BiSb₃Se₃Te₃ (space group Cm), neutral bismuth on the antimony site (Bi_Sb) (site 2 of 3), 30-atom host supercell
functional: PBE+D3(BJ)
average outward displacement of the defect's nearest neighbors: 0.054 Å
max. displacement of host atoms: 0.095 Å

Sn2GeSe6 (space group C2/m), sheet, 2 layers
functional: PBE+D3
CBM depth below vacuum: 5.5 eV

CuAl₃ (space group P-3m1)
functional: PBEsol
electronic density of states near the Fermi level (within about 0.2 eV): 0.327 states/eV per atom
average v_F: 10.02 10⁵ m/s

WGeSi (space group Cmcm)
functional: PBE
lattice constant a: 4.652 Å
b: 8.072 Å
length of lattice vector c: 4.646 Å
crystallographic density D_x: 10.83 g/cm3
mean nearest-neighbour distance: 2.651 Å
minimum distance between any two atoms: 2.650 Å

ordered Hf₀.₅Ti₀.₅Si (space group P2₁/m), (010) surface, 7.4 Å thin film
functional: r2SCAN
electronic density of states near the Fermi level (within about 0.2 eV): 0.523 states/eV per atom

ordered CdTe₀.₇₅S₀.₂₅ (space group P-43m)
functional: SevenNet-l3i5 (machine-learned potential)
highest phonon frequency at q = 0 for the cell used in the calculation: 220.3 cm^-1

ordered Sn₀.₅Ge₀.₅S₀.₅Te₀.₅ (space group R3m)
functional: PET-OMAD-S (machine-learned potential)
compression modulus: 41 GPa

NbVN₂ (space group Pmm2), chromium on the vanadium site (Cr_V), site fraction 1/8
functional: PET-OMat-S (machine-learned potential)
substitution energy E_sub: 1.5 eV

GaAl₂As₂Sb (space group Cm)
functional: PBE
compression modulus: 59 GPa

HfSnSe₄ (space group C2/m), ultrathin sheet, 2-layer stack
functional: HSE06@PBE
valence band maximum below the vacuum level: 6.2 eV

diamond cubic Si (space group Fd-3m)
functional: PET-OMAD-S (machine-learned potential)
G_H: 50.67 GPa
modulus of elasticity (Hill average): 127.5 GPa
elastic constant C11: 137.3 GPa
elastic constant C12: 63.06 GPa
elastic constant C44: 62.40 GPa
ν_VRH: 0.258
measured: shear modulus 64.1 GPa, Young's modulus 160 GPa (diamond), C11 165.6 GPa (298 K), C12 64 GPa (single crystal, 300 K), C44 79.6 GPa (single crystal, 298 K, adiabatic), Poisson's ratio 0.23 (polycrystal)

Ni₂AsI (space group P-6m2), (11-20) surface, 3.7 Å thin film
functional: LDA
electronic density of states near the Fermi level (within about 0.2 eV): 0.811 states/eV per atom